Calculated properties

Compound & Space group & Case & Theory & Remark & Result & observed \\
\hline
RbErS2 & P63/mmc & - & PET-OMat-S (machine-learned potential) & without LO-TO splitting & top zone-centre optical mode 280 cm^-1 & - \\
V$_2$ZrS$_4$Te$_2$ & P-3m1, No. 164 & - & r²SCAN+rVV10 & - & net spin moment 0.26 μB per atom & - \\
LaLuBi$_2$ & P4/mmm, No. 123 & - & HSE06 hybrid DFT & doubtful: it includes the strain energy of another functional's geometry & formation energy from the elements -1.08 eV per atom & - \\
TiCuB & P-3m1, No. 164 & (0001) biaxial strain, ε$_∥$ = +3%, ε$_⊥$ = 0 & DFT-LDA & - & theoretical energy gap 0.00 eV & - \\
CsNa$_2$Bi & Fm-3m, No. 225 & in the CsNa$_2$Sb lattice & DFT (PBEsol) & doubtful: the gap is so narrow that the bands may be inverted & electron effective mass m* 0.03 m₀ & - \\
SnReS$_4$ & C2/m, No. 12 & - & r²SCAN+rVV10 & - & smallest first-neighbour distance of rhenium 2.410 Å; maximum distance from Re to its first-shell neighbors 2.440 Å & - \\
ZnAl$_4$Sb$_4$S & R3m, No. 160 & in the ZnAl$_4$As$_4$S lattice & HSE06 hybrid DFT & - & theoretical lowest direct bandgap 0.815 eV; directional harmonic mean hole mass ⟨1/m$_h$*⟩⁻¹ 0.274 m₀ & - \\
Hf$_2$Sn$_3$S$_4$Se$_6$ & P3m1, No. 156 & +1.5% equibiaxial strain in (0001) & r²SCAN+rVV10 & - & electron effective mass m* 0.55 m₀ & - \\
Sc$_2$Te$_3$ & Fddd, No. 70 & - & r²SCAN+rVV10 & - & theoretical lowest direct bandgap 0.308 eV & - \\
C$_{18}$H$_8$B$_2$N$_4$O$_4$ & P-1, No. 2 & pressure: 1 GPa & r²SCAN+D3(BJ) & - & unit cell dimension a 5.628 Å; lattice constant b 5.819 Å; c-axis lattice parameter 12.32 Å; density 1.633 g/cm³; average nearest-neighbor distance ⟨d$_{NN}$⟩ 1.194 Å; smallest first-neighbour distance of hydrogen 1.078 Å & C18H8B2N4O4 (P-1): a = 5.962, b = 6.024, c = 12.686 Å (single crystal, 173 K, single-crystal X-ray diffraction, on the paper's own axes) \\
NaZnP & P-6m2 & - & BEEF-vdW & - & directional harmonic mean hole mass ⟨1/m$_h$*⟩⁻¹ 0.260 m₀; C13 4.97 GPa; C33 51.09 GPa; C44 6.07 GPa; ν$_{VRH}$ 0.334 & - \\
Cs$_2$NaIrO$_6$ & Fm-3m, No. 225 & - & DFT (PBEsol) & - & average volume per atom 15.9 Å³ per atom & - \\
NbCo2Al5 & I4/mmm & - & DFT (PBEsol) & - & average volume per atom 13.5 Å³ per atom & - \\
NaInAsH & P6$_3$mc, No. 186 & - & EV93 & - & electron effective mass m* 0.12 m₀ & - \\
MgLa4Ag2Zn & R-3m & +0.5% uniaxial strain along [0001] & r²SCAN+D3(BJ)-ATM & - & theoretical energy gap 0.00 eV & - \\
AgGa$_2$S$_3$Cl & Cm, No. 8 & - & r2SCAN meta-GGA & - & density 3.841 g/cm³; average nearest-neighbor distance ⟨d$_{NN}$⟩ 2.275 Å; unit cell dimension a 12.48 Å; lattice constant b 3.680 Å; c-axis lattice parameter 7.231 Å; cell angle beta (conventional cell) 99.52 degrees & - \\
Bi$_2$InS$_4$Cl & C2/m, No. 12 & - & optB88-vdW & doubtful: it includes the strain energy of another functional's geometry & formation energy from the elements -0.72 eV per atom & - \\
CrNiCo$_4$Al$_2$ & R-3m, No. 166 & - & HSE06 hybrid DFT & - & density of electronic states g(E) within roughly 0.2 eV on either side of the Fermi level 0.391 states/eV per atom; spin polarization ratio near the Fermi energy -16.56 %; maximum atom-resolved spin moment 1.389 Bohr magnetons & - \\
Mn$_6$CN$_2$ & P-31m, No. 162 & pressure: 15 GPa & DFT-LDA & - & spin polarization ratio near the Fermi energy 10.70 % & - \\
CoPtSe$_4$ & P1, No. 1 & - & PET-OMat-S (machine-learned potential) & doubtful: it includes the strain energy of another functional's geometry & formation energy from the elements -0.33 eV per atom & - \\
B2 TiCo & - & - & HSE06 hybrid DFT & doubtful & net spin moment 0.47 μB per atom & - \\
SbS & P-3m1, No. 164 & +1% equibiaxial strain in (0001) & PBEsol+D3 & doubtful: it relaxed to a cell whose proportions differ from the given one's by over 8% & average volume per atom 24.1 Å³ per atom & - \\
MoWO$_6$ & P4mm, No. 99 & - & r2SCAN meta-GGA & doubtful & electron effective mass m* 0.26 m₀ & - \\
FePt$_2$Ni & P4/mmm, No. 123 & - & DFT (PBEsol) & - & net spin moment 1.00 μB per atom & - \\
BeCd$_3$S$_4$ & P-43m, No. 215 & - & PET-MAD-S 1.6 (machine-learned potential) & - & average volume per atom 22.0 Å³ per atom & - \\
W$_2$FeB$_2$ & P4/mbm, No. 127 & +1.5% strain along the [001] axis, no transverse cell relaxation & mBEEF & - & net spin moment 0.41 μB per atom & - \\
Ca$_4$Co$_3$Ir$_3$Pb$_2$ & R-3m, No. 166 & - & TASK & - & theoretical energy gap 0.00 eV & - \\
Al$_8$AsPS$_4$ & Amm2, No. 38 & - & r2SCAN meta-GGA & - & density 2.607 g/cm³; average nearest-neighbor distance ⟨d$_{NN}$⟩ 2.378 Å; unit cell dimension a 13.38 Å; lattice constant b 3.485 Å; c-axis lattice parameter 12.29 Å; avg. 1NN shell distance (Al site) 2.609 Å & - \\
Ti$_3$Pt & Cmcm, No. 63 & - & DFT (PBEsol) & - & Θ$_D$ (elastic) 243.0 K & - \\
MgCd$_5$SeTe$_5$ & P3m1, No. 156 & - & DFT-LDA & - & formation energy from the elements -0.44 eV per atom & - \\
MnRhAs & P-62m & spins parallel & AM05 & - & theoretical energy gap 0.00 eV & - \\
Co$_3$Si & Cmcm, No. 63 & - & PBEsol+DMFT & - & maximum dynamically screened moment of a d shell in the paramagnetic state 0.866 Bohr magnetons; largest unscreened (instantaneous) d-shell local moment 1.608 Bohr magnetons; quasiparticle mass enhancement 2.039 & - \\